Computed values

ZrSi3O8 (C2) was studied in LAK (remark: doubtful: it includes the strain energy of another functional's geometry), where its ΔE_f equals -3.13 eV per atom.

Within MACE-MPA-0 (machine-learned potential), Nb6SiAs (Pm-3) is found to have a longitudinal acoustic velocity (polycrystalline average) of 6.181 km/s, a polycrystalline transverse sound velocity of 3.346 km/s and a Debye temperature Θ_D from the average sound velocity of 432.3 K.

PtNi3SiGe3 (Pm) (shear strain of +1.5% between the [100] and [010] directions) was studied in MACE-MPA-0 (machine-learned potential), where its elastic strain energy equals 0.854 meV per atom and its tangential stress equals 1.286 GPa.

Within DFT-PBE, Al8P7As (Cm) is found to have a bulk modulus B_0 of 81 GPa.

TaH2 (Fm-3m) was studied in DFT (r2SCAN), where its min. optical phonon freq. at Γ (imag. as negative) equals 1044 cm^-1.

Within rev-vdW-DF2, GaBNP (P3m1) is found to have a ΔE_f of -0.36 eV per atom.

Within DFT-PBEsol, InGaO3 (R3c) (biaxial ε_∥ = +1.5%, (0001) plane) (remark: without LO-TO splitting) is found to have a highest Γ-point phonon frequency of 612 cm^-1.

cesium tin(IV) iodide (Fm-3m) was studied in rVV10 (remark: without LO-TO splitting), where its highest Γ-point phonon frequency equals 145 cm^-1.

Within DFT-PBE, B2 TiPt is found to have an average volume per atom of 16.0 A^3/atom. In experiments on it, the volume is 16.26 Å³/atom (diffraction).

Li2Bi2Se3S (Imm2) was studied in DFT-PBE, where its average volume per atom equals 24.1 A^3/atom.

Ta3WC4 (C2/m) (biaxial ε_∥ = +3%, (001) plane) was studied in PET-OMAD-S (machine-learned potential), where its average volume per atom equals 11.1 A^3/atom.

Within DFT-PBE, zincite (zinc oxide) (-0.5% uniaxial strain parallel to [0001]) is found to have an average strain perpendicular to the loading direction of 0.161 %.

cesium cadmium fluoride (Pm-3m) was studied in DFT-PBE, where its average volume per atom equals 19.1 A^3/atom.

Within revPBE, an ultrathin sheet of ZrSSe (same cell size and shape as SnSSe) is found to have an ionization energy of 5.83 eV.

Within DFT-PBEsol, BaAlGeH (P3m1) (same cell size and shape as SrAlGeH) is found to have a mean NN distance of 2.108 Å and an average Ba-site bond length (3 nearest neighbors) of 2.496 Å.

Within DFT (r2SCAN), Sc2Ru3Pd3C2 (P-4m2) is found to have a ΔE_f of -0.29 eV per atom.

Within DFT (r2SCAN), In2Ga3AlN6 (P3m1) is found to have an arithmetic mean of the Voigt and Reuss shear moduli of 84.85 GPa, an E_Hill of 218.8 GPa, an elastic tensor component C11 of 293.1 GPa, an elastic tensor component C12 of 114.3 GPa and an elastic tensor component C13 of 98.31 GPa.

Within optB86b-vdW, Zr7Nb2 (P-6m2) is found to have a density of states N(E) averaged over approximately E_F ± 0.2 eV of 1.205 states/eV per atom.

Within DFT (LDA), La3Sc (Imm2) (-1.2% uniaxial strain parallel to [010]) is found to have a ⟨v_F⟩ of 1.943 10⁵ m/s.

Within r2SCAN+rVV10, Mo2PS2 (R-3m) is found to have a density of states N(E) averaged over approximately E_F ± 0.2 eV of 0.533 states/eV per atom.

Within HSE06@PBE, an ultrathin sheet of PbSn3O4 is found to have a calculated bandgap energy of 3.63 eV.

skutterudite NiAs3 was studied in SevenNet-l3i5 (machine-learned potential) (remark: without LO-TO splitting), where its highest Γ-point phonon frequency equals 246 cm^-1.

Within PET-OMAD-S (machine-learned potential), Cs2TeCl6 (Fm-3m) (on the lattice of Rb2TeCl6) (remark: without LO-TO splitting) is found to have a highest Γ-point phonon frequency of 285 cm^-1. As measured, unstrained Cs2TeCl6 (Fm-3m) has a highest zone-centre phonon of 289 cm⁻¹ (single crystal, Raman).

Mg2CdHgTe4 (Cm) was studied in DFT-PBEsol, where its ΔE_f equals -0.54 eV per atom.